Formula  Symmetry  System  Theory  Remark  Result  experiment
Ta2TiCo9  P-3m1, #164  -  DFT-r2SCAN  -  calculated density 11.33 g/cm^3; mean nearest-neighbour distance 2.518 Å; cell length a 5.065 Å; c-axis lattice parameter 6.202 Å; average distance d_avg from Ti to the 12 nearest atoms 2.523 Å; average distance d_avg from Ta to the 12 nearest atoms 2.537 Å  -
CaZn2P2  P-3m1, #164  -  DFT-PBEsol  -  softest optical mode frequency at q = 0 (negative if unstable) 92.75 cm-1; κ_l,avg (300 K) 6.851 W m⁻¹ K⁻¹; lattice thermal conductivity perpendicular to the c axis at 300 K 7.837 W m⁻¹ K⁻¹; average κ_L at 300 K (isotopically pure) 7.070 W m⁻¹ K⁻¹  thermal conductivity 3.3 W/(m K) (295 K, experimental lattice thermal conductivity)
CaAu5  P6/mmm, #191  -  DFT-PBEsol  -  bulk resistivity × MFP, c direction 8.843 10⁻¹⁶ Ω m²  -
Fe2Ga3  P-3m1, #164  -  DFT-HSE06  -  formation energy -0.1 eV per atom  -
Y5Si2O12  C2/m  -  SevenNet-0 (machine-learned potential)  -  formation energy -3.2 eV per atom  -
PtAu5  C2/m  at 12 GPa  DFT-r2SCAN  without LO-TO splitting  maximum zone-center phonon frequency (no LO-TO splitting) 182 cm-1  -
Sc2SiGeO7  Cm  -2.25% biaxial strain in the (001) plane  DFT-PBEsol  -  V/N 12 A^3/atom  -
Sc3ZnAl2  P4/mmm, #123  ε_biax = +3% in the (110) plane, all other strains zero  DFT-r2SCAN  -  mean density of states in a window of roughly ±0.2 eV centred on E_F 0.528 states/eV per atom; elastic strain energy 20.67 meV atom⁻¹; mean in-plane stress (negative in compression) 5.422 GPa  -
RbYS2  P63/mmc, #194  biaxially strained by +2.25% in the (10-10) plane  PET-OMat-S (machine-learned potential)  without LO-TO splitting  maximum zone-center phonon frequency (no LO-TO splitting) 295 cm-1  -
In5GaS8  I-4, #82  +2% uniaxial strain parallel to [110]  DFT-PBEsol  -  mean density of states in a window of roughly ±0.4 eV centred on E_F 0.249 states/eV per atom; elastic strain energy 1.880 meV atom⁻¹; axial stress under uniaxial loading (tensile positive) 1.307 GPa  -
Sr2ZnO3  Pnma, #62  -  DFT-HSE06  without LO-TO splitting  maximum zone-center phonon frequency (no LO-TO splitting) 533 cm-1  -
TlGa4AlSb6  P3m1, #156  -  rev-vdW-DF2  -  formation energy -0.1 eV per atom  -
MoSi2C3  I-4m2, #119  -  MS1  -  V/N 11 A^3/atom  -
C54 titanium disilicide  Fddd, #70  +2.4% uniaxial strain parallel to [100]  DFT (LDA)  -  mean density of states in a window of roughly ±0.2 eV centred on E_F 0.370 states/eV per atom  -
sodium yttrium oxide  P63/mmc, #194  +2% [11-20] uniaxial strain, lateral dimensions fixed  r2SCAN+SOC  -  calculated direct gap E_g,dir 4.595 eV  -
Y2SnS  R-3m, #166  cell parameters taken from Y2GeS  DFT-r2SCAN  -  softest optical mode frequency at q = 0 (negative if unstable) 141.4 cm-1  -
Y2Ag2Te  P-6m2, #187  -  DFT (LDA)  -  formation energy -0.7 eV per atom  -
MgV2S2O4  C2/m, #12  -  DFT-r2SCAN  doubtful  directional harmonic mean hole mass ⟨1/m_h*⟩⁻¹ 4.494 mₑ  -
BaSrF2  R-3m, #166  -  BLYP  -  bulk modulus B_0 37 GPa  -
CsRb2TeF  P4/mmm  -  SevenNet-l3i5 (machine-learned potential)  -  VRH shear modulus G 5.82 GPa; Hill Young's modulus E_H 15.46 GPa; C11 26.10 GPa; C12 11.81 GPa; C13 7.42 GPa; C33 29.09 GPa  -
SrTiSb  I4/mmm, #139  biaxially strained by -0.5% in the (110) plane  DFT-PBEsol  without LO-TO splitting  maximum zone-center phonon frequency (no LO-TO splitting) 226 cm-1  -
GePbSi2C3Sn  Cm  -  r2SCAN+SOC  -  mean density of states in a window of roughly ±0.2 eV centred on E_F 0.059 states/eV per atom  -
hafnia  Pca21, #29  +1% [100] uniaxial strain, lateral dimensions fixed  DFT-r2SCAN  -  calculated direct gap E_g,dir 5.147 eV  unstrained HfO2 (phase not stated): smallest direct gap 5.9 eV
Al2Se2Te  Immm, #71  -  HISS  -  calculated bandgap energy 0.6 eV  -